Computed values

altaite (lead monotelluride); GGA-PBE; Hill-averaged Poisson ratio 0.242; speed of sound (longitudinal, polycrystalline) 3.003 km s⁻¹; polycrystalline transverse sound velocity 1.752 km s⁻¹; ΘD (elastic) 176.2 K [experiment: Poisson's ratio = 0.256 (isotropic average of measured elastic constants), longitudinal speed of sound = 2900 m/s (NaCl type), transverse speed of sound = 1600 m/s (NaCl type), Debye temperature = 125 K (cubic, single crystal)]
β-MgPd3 (Pm-3m); GGA-PBE; Hill-averaged Poisson ratio 0.358; speed of sound (longitudinal, polycrystalline) 4.494 km s⁻¹; polycrystalline transverse sound velocity 2.113 km s⁻¹; ΘD (elastic) 281.8 K
AlP (F-43m), on the lattice of AlAs; GGA-PBEsol; Hill-averaged Poisson ratio 0.175; speed of sound (longitudinal, polycrystalline) 7.262 km s⁻¹; polycrystalline transverse sound velocity 4.559 km s⁻¹; ΘD (elastic) 526.8 K [experiment: unstrained AlP (F-43m): Debye temperature = 687 K (300 K)]
CsCl-type caesium bromide; GGA-PBEsol; Hill-averaged Poisson ratio 0.250; speed of sound (longitudinal, polycrystalline) 2.484 km s⁻¹; polycrystalline transverse sound velocity 1.434 km s⁻¹; ΘD (elastic) 140.8 K [experiment: Poisson's ratio = 0.263 (298 K, adiabatic, Hill average of single-crystal elastic constants, ultrasonic), longitudinal speed of sound = 2.491 km/s (CsCl type, single crystal, 286 K, Hill average of single-crystal constants, ultrasonic pulse), transverse speed of sound = 1.408 km/s (CsCl type, single crystal, 298 K, Hill average of single-crystal constants, ultrasonic pulse), Debye temperature = 149 K (CsCl structure, 298 K, from elastic constants)]
cubic barium metastannate, started as Pmmm; MACE-MPA-0+D3(BJ) (machine-learned potential); Hill-averaged Poisson ratio 0.242; speed of sound (longitudinal, polycrystalline) 6.050 km s⁻¹; polycrystalline transverse sound velocity 3.530 km s⁻¹; ΘD (elastic) 479.4 K [experiment: Poisson's ratio = 0.22 (ceramic, 298 K, 95% dense, derived from measured E and G), longitudinal speed of sound = 6150 m/s, or 6.15 km/s (cubic perovskite), transverse speed of sound = 3333 m/s (cubic, single crystal, 298 K), Debye temperature = 522 K (cubic, ceramic, from elastic constants)]
zinc-blende CdTe (F-43m); GGA-PBE; Hill-averaged Poisson ratio 0.329; speed of sound (longitudinal, polycrystalline) 3.126 km s⁻¹; polycrystalline transverse sound velocity 1.577 km s⁻¹; ΘD (elastic) 159.6 K [experiment: Poisson's ratio = 0.41 (zincblende), longitudinal speed of sound = 3.35 km/s (zincblende), transverse speed of sound = 1.7 km/s (zincblende, 300 K), Debye temperature = 158 K (from elastic constants, from measured elastic constants)]
vacancy-ordered double perovskite cesium chlorostannate; r²SCAN; Hill-averaged Poisson ratio 0.266; speed of sound (longitudinal, polycrystalline) 2.433 km s⁻¹; polycrystalline transverse sound velocity 1.373 km s⁻¹; ΘD (elastic) 143.2 K
B3 aluminium antimonide; PBE+D3(BJ); Hill-averaged Poisson ratio 0.272; empirical-model Hv 4.454 GPa; speed of sound (longitudinal, polycrystalline) 4.701 km s⁻¹; polycrystalline transverse sound velocity 2.631 km s⁻¹; ΘD (elastic) 283.8 K [experiment: Poisson's ratio = 0.268 (isotropic average of measured elastic constants), Knoop hardness = 4 GPa, longitudinal speed of sound = 4.91 km/s, transverse speed of sound = 2.84 km/s, Debye temperature = 292 K (zincblende, 300 K)]
AuCu3-type YSn3 (Pm-3m); GGA-PBE; Hill-averaged Poisson ratio 0.373; speed of sound (longitudinal, polycrystalline) 3.240 km s⁻¹; polycrystalline transverse sound velocity 1.458 km s⁻¹; ΘD (elastic) 163.7 K [experiment: Debye temperature = 210 K (calorimetric)]
trigonal Cd2HgS3 (P3m1); GGA-PBE (remark: doubtful); Hill-averaged Poisson ratio 0.355; polycrystalline transverse sound velocity 1.758 km s⁻¹
cubic osmium(VI) oxide (OsO3) (Pm-3m); LDA; Hill-averaged Poisson ratio 0.291; speed of sound (longitudinal, polycrystalline) 7.550 km s⁻¹; polycrystalline transverse sound velocity 4.096 km s⁻¹; ΘD (elastic) 583.2 K
diamond cubic elemental silicon (Fd-3m); r²SCAN; Hill-averaged Poisson ratio 0.214; empirical-model Hv 10.35 GPa; speed of sound (longitudinal, polycrystalline) 9.026 km s⁻¹; polycrystalline transverse sound velocity 5.446 km s⁻¹; ΘD (elastic) 658.5 K [experiment: Poisson's ratio = 0.279, microindentation hardness = 1150 kgf/mm², longitudinal speed of sound = 8600 m/s, transverse speed of sound = 5.35 km/s (298 K, isotropic average from elastic moduli), Debye temperature = 640 K (bulk value)]
zinc-blende gallium monophosphide (F-43m); r²SCAN; Hill-averaged Poisson ratio 0.243; empirical-model Hv 8.459 GPa; speed of sound (longitudinal, polycrystalline) 6.372 km s⁻¹; polycrystalline transverse sound velocity 3.711 km s⁻¹; ΘD (elastic) 447.4 K [experiment: Poisson's ratio = 0.31 (single crystal), hardness = 940 kgf/mm² (zincblende), longitudinal speed of sound = 6.32 km/s (298 K), transverse speed of sound = 3.75 km/s, Debye temperature = 468 K (zincblende)]
cubic lead(II) titanate; PBEsol+U; Hill-averaged Poisson ratio 0.274; speed of sound (longitudinal, polycrystalline) 6.233 km s⁻¹; polycrystalline transverse sound velocity 3.479 km s⁻¹; ΘD (elastic) 499.6 K [experiment: PbTiO3 (perovskite, P4mm): Poisson's ratio = 0.2 (ceramic, approximate); PbTiO3 (P4mm): Debye temperature = 337 K (polycrystal, calorimetric, specific heat)]
perovskite potassium trifluoromagnesate; GGA-PBEsol; Hill-averaged Poisson ratio 0.236; speed of sound (longitudinal, polycrystalline) 6.498 km s⁻¹; polycrystalline transverse sound velocity 3.821 km s⁻¹; ΘD (elastic) 539.5 K [experiment: Poisson's ratio = 0.233 (cubic perovskite, 293 K, Hill average of single-crystal elastic constants, ultrasonic pulse), longitudinal speed of sound = 6.683 km/s (perovskite, single crystal, 298 K, Hill average of single-crystal constants, ultrasonic pulse), transverse speed of sound = 3.938 km/s (perovskite, single crystal, 298 K, Hill average of single-crystal constants, ultrasonic pulse), Debye temperature = 556.5 K (perovskite, single crystal, 293 K, from elastic constants, from Hill average velocities, ultrasonic pulse)]
double perovskite MgBa2TeO6; GGA-PBE; Hill-averaged Poisson ratio 0.241; speed of sound (longitudinal, polycrystalline) 5.737 km s⁻¹; polycrystalline transverse sound velocity 3.353 km s⁻¹; ΘD (elastic) 461.1 K
cubic SnTiO3; GGA-PBEsol; Hill-averaged Poisson ratio 0.292; speed of sound (longitudinal, polycrystalline) 7.265 km s⁻¹; polycrystalline transverse sound velocity 3.939 km s⁻¹; ΘD (elastic) 573.8 K
CsCl-type AuMg; BLYP; Hill-averaged Poisson ratio 0.319
B1 indium mononitride; GGA-PBEsol; Hill-averaged Poisson ratio 0.255; speed of sound (longitudinal, polycrystalline) 6.123 km s⁻¹; polycrystalline transverse sound velocity 3.510 km s⁻¹; ΘD (elastic) 499.4 K [experiment: InN (wurtzite, P63mc): Debye temperature = 660 K (calorimetric, calorimetry)]
cubic zirconium(IV) silicate (ZrSiO4) (F-43m); r²SCAN; Hill-averaged Poisson ratio 0.411; speed of sound (longitudinal, polycrystalline) 7.976 km s⁻¹; polycrystalline transverse sound velocity 3.102 km s⁻¹; ΘD (elastic) 366.4 K [experiment: ZrSiO4 (metamict zircon): transverse speed of sound = 4.086 km/s (298 K, metamict, Hill average of single-crystal constants, ultrasonic pulse); ZrSiO4 (phase not stated): Poisson's ratio = 0.25 (298 K); ZrSiO4 (zircon, I41/amd): Debye temperature = 725 K (derived from elastic constants); ZrSiO4 (zircon, metamict): longitudinal speed of sound = 8.308 km/s (single crystal, 298 K, metamict (radiation-damaged), Hill average from single-crystal elastic constants, ultrasonic pulse)]
rock-salt titanium(IV) carbide (Fm-3m); GGA-PBEsol; Hill-averaged Poisson ratio 0.216; speed of sound (longitudinal, polycrystalline) 10.19 km s⁻¹; polycrystalline transverse sound velocity 6.131 km s⁻¹; ΘD (elastic) 940.3 K; Fermi velocity averaged over the Fermi surface 5.642 10⁵ m/s [experiment: Poisson's ratio = 0.19, longitudinal speed of sound = 10.12 km/s (ceramic, ultrasonic pulse-echo), transverse speed of sound = 6.1 km/s (ceramic, 96% dense, pulse-echo ultrasonic), Debye temperature = 845 K (calorimetric)]
Au (Im-3m); vdW-DF-cx; Hill-averaged Poisson ratio 0.431 [experiment: Au (Fm-3m): Poisson's ratio = 0.423 (polycrystal, static optical interferometry)]
rock-salt zinc monoxide (Fm-3m); GGA-PBE; Hill-averaged Poisson ratio 0.334; speed of sound (longitudinal, polycrystalline) 6.121 km s⁻¹; polycrystalline transverse sound velocity 3.057 km s⁻¹; ΘD (elastic) 470.7 K [experiment: ZnO (wurtzite, P63mc): Poisson's ratio = 0.35 (Voigt average from measured single-crystal stiffnesses), transverse speed of sound = 2.833 km/s (single crystal, 293 K, Hill average from single-crystal constants, ultrasonic pulse), Debye temperature = 416 K (extrapolated to 0 K); ZnO (zincite, P63mc): longitudinal speed of sound = 6.4 km/s]
L12 LuAl3 (Pm-3m); GGA-PBEsol; Hill-averaged Poisson ratio 0.180; speed of sound (longitudinal, polycrystalline) 5.483 km s⁻¹; polycrystalline transverse sound velocity 3.425 km s⁻¹; ΘD (elastic) 430.1 K
cubic In3GaBr3 (Pm-3m); GGA-PBE; Hill-averaged Poisson ratio 0.351
cubic GeSi7 (P-43m); LDA; Hill-averaged Poisson ratio 0.230; empirical-model Hv 9.337 GPa; speed of sound (longitudinal, polycrystalline) 7.954 km s⁻¹; polycrystalline transverse sound velocity 4.708 km s⁻¹; ΘD (elastic) 571.7 K
diamond-cubic Ge (Fd-3m); LDA; Hill-averaged Poisson ratio 0.197; empirical-model Hv 8.334 GPa; speed of sound (longitudinal, polycrystalline) 5.150 km s⁻¹; polycrystalline transverse sound velocity 3.162 km s⁻¹; ΘD (elastic) 371.7 K [experiment: Poisson's ratio = 0.28, microindentation hardness = 800 kgf/mm² (single crystal), longitudinal speed of sound = 5400 m/s, transverse speed of sound = 3.18 km/s (298 K, quasi-isotropic), Debye temperature = 370 K (diamond)]
cubic SnSiO4 (F-43m); r2SCAN+D3(BJ)-ATM; Hill-averaged Poisson ratio 0.404; speed of sound (longitudinal, polycrystalline) 7.538 km s⁻¹; polycrystalline transverse sound velocity 3.023 km s⁻¹; ΘD (elastic) 363.1 K
rock-salt strontium monoselenide (Fm-3m); LDA; Hill-averaged Poisson ratio 0.241; speed of sound (longitudinal, polycrystalline) 4.372 km s⁻¹; polycrystalline transverse sound velocity 2.553 km s⁻¹; ΘD (elastic) 274.8 K
cubic titanium orthosilicate (TiSiO4) (F-43m); GGA-PBE; Hill-averaged Poisson ratio 0.394; speed of sound (longitudinal, polycrystalline) 8.907 km s⁻¹; polycrystalline transverse sound velocity 3.729 km s⁻¹; ΘD (elastic) 454.3 K
cubic silver metaniobate (AgNbO3) (Fd-3m); GGA-PBE; Hill-averaged Poisson ratio 0.316; speed of sound (longitudinal, polycrystalline) 5.711 km s⁻¹; polycrystalline transverse sound velocity 2.960 km s⁻¹; ΘD (elastic) 404.1 K
cubic Al4SbP3 (P-43m), on the lattice of Al4AsP3; GGA-PBEsol; Hill-averaged Poisson ratio 0.325; speed of sound (longitudinal, polycrystalline) 6.877 km s⁻¹; polycrystalline transverse sound velocity 3.503 km s⁻¹; ΘD (elastic) 423.3 K